Computed values

| compound | space group | case | theory | V/N [Å³/atom] | expt. |
|---|---|---|---|---|---|
| rhombohedral WS2 | - | - | MACE-MPA-0+D3(BJ) (machine-learned potential) | 17.7 | volume = 17.74 Å³/atom (diffraction) |
| trigonal InGa3N4 | P3m1 | - | GFN1-xTB (tight binding) | 13.9 | - |
| trigonal GeBi2Sb2Te7 | P-3m1 | under uniaxial strain of -1.5% in the [11-20] direction | rev-vdW-DF2 | 32.2 | - |
| monoclinic ZrTi2GeO8 | P2 | under uniaxial strain of +1.5% in the [010] direction | DFT-LDA | 11.6 | - |